## SnSSe, two-dimensional crystal
HSE03 results
calculated minimum direct energy gap: 1.980 eV

## HfIn3N4 [Pm-3m]
MACE-MPA-0 (machine-learned potential) results
remark: without LO-TO splitting
ω_max(Γ): 400 cm^-1

## cubic Cu3SbS4 [I-43m]
PET-MAD-S 1.6 (machine-learned potential) results
volume per atom: 18 Å³ per atom
lab value: Cu3SbS4 (I-42m): volume = 19.49 Å³/atom (diffraction)

## L12 TaCo3 [Pm-3m]
PET-OMAD-S (machine-learned potential) results
longitudinal sound speed in the polycrystalline material: 5.886 km s⁻¹
transverse sound velocity vt of the polycrystalline aggregate: 3.378 km s⁻¹
Debye temperature from elastic wave velocities: 494.3 K

## tetragonal LiMg [P4/mmm]
GGA-PBEsol results
volume per atom: 20 Å³ per atom

## Cd2SeTe [R3m], +1% biaxial strain in the (0001) plane
GGA-PBEsol results
volume per atom: 32 Å³ per atom

## monoclinic LiNbS3 [C2/m]
GGA-PBEsol results
electron effective mass m*: 0.50 m₀

## cubic MgCNi3 [Pm-3m], at 9 GPa
SevenNet-0 (machine-learned potential) results
volume per atom: 11 Å³ per atom

## rhombohedral Mg2Zn3S4Se [R3m]
GGA-PBEsol results
mh* (harmonic average over directions): 0.613 m₀

## trigonal SiGe [P-3m1], under uniaxial strain of -4.5% in the [0001] direction, other dimensions fixed
LDA results
remark: without LO-TO splitting
ω_max(Γ): 525 cm^-1
lab value: Si0.5Ge0.5 (diamond-type random alloy, Fd-3m): highest zone-centre phonon = 490 cm⁻¹ (film, 300 K, Raman scattering)

## InN
GGA-PBEsol results
unit-cell edge length a: 3.532 Å
cell parameter along the c axis: 5.707 Å
D_calc: 6.940 g/cm3
average distance from each atom to its closest neighbor: 2.153 Å
minimum first-shell distance around In: 2.153 Å
distance from indium to the furthest atom in its first coordination sphere: 2.162 Å
lab value: a = 3.533, c = 5.693 Å (hexagonal), density = 6810 kg/m³ (wurtzite, 300 K)

## monoclinic ZrTi6N7 [C2/m], under biaxial strain of +1.6% in the (001) plane, other dimensions fixed
optB88-vdW results
density of states N(E) averaged over approximately EF ± 0.4 eV: 0.442 states/eV per atom

## rhombohedral CoAg2Cu [R3m]
PET-OMat-S (machine-learned potential) results
ΔHf: 0.2 eV per atom

## rhombohedral FeCo2 [R3m], -3% (10-10) biaxial strain
GGA-PBEsol results
density of states N(E) averaged over approximately EF ± 0.2 eV: 0.959 states/eV per atom
spin polarisation near the Fermi level: -33.89 %
largest single-site spin moment (m_max): 2.647 μ_B
mean in-plane stress (negative in compression): -12.40 GPa

## monoclinic Ni4AgCuSb2 [Pm]
GGA-PBE results
volume per atom: 15 Å³ per atom

## hexagonal WMoS4 [P-6m2]
PBE+D3(BJ) results
unit-cell edge length a: 3.151 Å
cell parameter along the c axis: 12.10 Å
D_calc: 6.512 g/cm3
average distance from each atom to its closest neighbor: 2.403 Å
minimum first-shell distance around W: 2.407 Å
distance from tungsten to the furthest atom in its first coordination sphere: 2.407 Å

## orthorhombic Ni4S5F3 [Imm2]
GGA-PBEsol results
remark: doubtful: it includes the strain energy of another functional's geometry
ΔHf: -0.5 eV per atom

## cubic GeC7 [P-43m], +0.5% (001) biaxial strain
r²SCAN results
calculated Eg: 2.5 eV

## rhombohedral Y3LuO6 [R3]
LAK results
remark: doubtful: it includes the strain energy of another functional's geometry
ΔHf: -3.9 eV per atom

## w-BN [P63mc], +2.4% (0001) biaxial strain
PET-OMAD-S (machine-learned potential) results
lowest zone-center optical phonon frequency (negative if imaginary): 428.8 cm^-1

## rhombohedral Ga3Al2Sb2As3 [R3m]
MACE-MPA-0 (machine-learned potential) results
ΔHf: -0.3 eV per atom

## orthorhombic Ca2Cu [Pnma], under uniaxial strain of +1.2% in the [100] direction
PBE+D3(BJ) results
density of states N(E) averaged over approximately EF ± 0.4 eV: 0.779 states/eV per atom
E_strained − E_unstrained: 0.717 meV atom⁻¹
σ (uniaxial, tension positive): 0.330 GPa

## rhombohedral perovskite LaAlO3
PBE+D3(BJ) results
volume per atom: 11 Å³ per atom
lab value: volume = 11.05 Å³/atom (diffraction)

## monoclinic Ge2Sb2Se5 [Cm]
r²SCAN results
ΔHf: -0.2 eV per atom